According to r²SCAN, orthorhombic GdCrO₃ (100) has a specific surface energy of 1.69 J m⁻².
At the HSE level, AgMg₂GaS₄ (I-42m, tetragonal) shows an E_f of -1.11 eV atom⁻¹.
According to r²SCAN, Ru₂IrO₆ (10-11) (P321, trigonal) has a specific surface energy of 1.60 J m⁻².
According to r²SCAN, Mn₂Ir (P4/mmm, tetragonal) has a shear modulus μ of 102 GPa and a Young modulus of 251 GPa.
According to r2SCAN+rVV10, LaY₂Te₄ (Cmcm, orthorhombic) has an atomic volume of 33.1 A^3/atom.
According to GGA-PBEsol, HfTi3C4 (Pm-3m) has a shear modulus μ of 187 GPa and a Young modulus of 452 GPa.
At the an estimate of Ce³⁺'s light (r2SCAN+U ΔSCF and a learned potential's force constants, scaled to measurement) level, Cs2NaLaH6 (Fm-3m) shows an estimated Ce³⁺ 5d–4f photoluminescence (PL) energy of 1.99 eV.
According to HSE, ScInO₃ (R-3, rhombohedral) has a calculated band gap of 4.92 eV.
Measurements on Ba2Cu2Cd2S5 (C2/m) find a band gap of 2.21 eV (UV-vis diffuse reflectance). According to r²SCAN, Ba₂Cu₂Cd₂S₅ (C2/m, monoclinic) has a calculated band gap of 0.95 eV.
According to r²SCAN, Ca₃Pt₂Zn (Pnma, orthorhombic) has an E_f of -0.81 eV atom⁻¹.
At the r²SCAN level, SrAgHf7O16 (P1) shows a calculated direct band gap of 1.05 eV.
According to r2SCAN+rVV10, Ag2ZnSnSe3S (Cm) has an atomic volume of 25.0 A^3/atom.
According to r²SCAN, NaAu₆Ga₄ (P-6m2, hexagonal) has an atomic volume of 18.4 A^3/atom.
According to r²SCAN, Zr₃BiN (110) (Pm-3m, cubic) has a work function Φ of 3.12 eV.
According to GGA-PBEsol, Cr₃Ni₁₂Zn (100) (P4/mmm, tetragonal) has a specific surface energy of 2.68 J m⁻².
According to r²SCAN, Cs2PbTe2 (Ibam) has an E_f of -0.98 eV atom⁻¹.